First-principles data

PBEsol run on Au2CuIn3 (P-3m1) (remark: doubtful: it includes the strain energy of another functional's geometry) finished: formation enthalpy = -0.14 eV/atom
AM05 run on Ti2TaCu6Pt3 (Pmm2) finished: density of electronic states g(E) within roughly 0.4 eV on either side of the Fermi level = 1.053 states/eV per atom
SevenNet-0+D3(BJ) (machine-learned potential) run on BaPbF4 (P4/nmm) (remark: without LO-TO splitting) finished: maximum zone-center phonon frequency (no LO-TO splitting) = 397 cm-1
r²SCAN run on Ti4CN3 (Pm-3m), under 2.5 GPa finished: atomic volume = 9.5 Å3/atom
PET-OMat-S (machine-learned potential) run on cubic perovskite LAO, +0.8% uniaxial deformation along [111] finished: atomic volume = 11.1 Å3/atom [experiment: unstrained LaAlO3 (Pm-3m): volume 11.11 Å³/atom (diffraction)]
PBEsol run on Sn2Si7C (P1), ε_biax = +1.2% in the (001) plane (remark: doubtful: it relaxed to a cell whose proportions differ from the given one's by over 8%) finished: E_strained − E_unstrained = 2.890 meV/atom, ⟨σ_∥⟩ (tension positive) = 1.973 GPa
PBEsol run on CoNiGeSi (Pmc21), -1% uniaxial strain along [001] finished: longest center-to-vertex distance in the Ge coordination polyhedron = 2.695 angstrom, mean transverse strain ε_trans = 0.481 %
PBE+U run on ordered In1.5Ga0.5O3 (R3) finished: electron effective mass = 0.17 m_e
PBE run on magnesium gallate (R3m) finished: mass density = 5.056 g/cm^3, mean nearest-neighbour distance = 1.957 angstrom, lattice parameter a = 5.967 angstrom, length of lattice vector c = 14.56 angstrom, minimum distance from Ga to any other atom = 1.913 angstrom [experiment: MgGa2O4 (spinel, Fd-3m): density 5.298 g/cm³ (X-ray density)]
PBEsol run on Mn2CoNiSb2 (R3m), under 12 GPa finished: magnetic moment = 1.17 μB per atom
PBE run on GaAlSb2 (P-4m2) finished: atomic volume = 30.1 Å3/atom
rev-vdW-DF2 run on Sc2Ge2Te5 (P-3m1), ε_biax = +2.4% in the (0001) plane finished: atomic volume = 29.4 Å3/atom
PBE run on ordered Hg0.5Zn0.5S0.5Te0.5 (R3m) (remark: doubtful: the pseudopotential, basis or grid may have caused an error) finished: lowest optical phonon frequency at Γ (imaginary shown as negative) = -128.8 cm-1
PBE run on HfCo3C2 (P6/mmm) finished: lowest optical phonon frequency at Γ (imaginary shown as negative) = 94.75 cm-1
optB88-vdW run on CrPS3 (C2/m) finished: magnetic moment = 0.57 μB per atom
PBEsol+SOC run on HfSi (Cmmm) finished: density of electronic states g(E) within roughly 0.2 eV on either side of the Fermi level = 0.387 states/eV per atom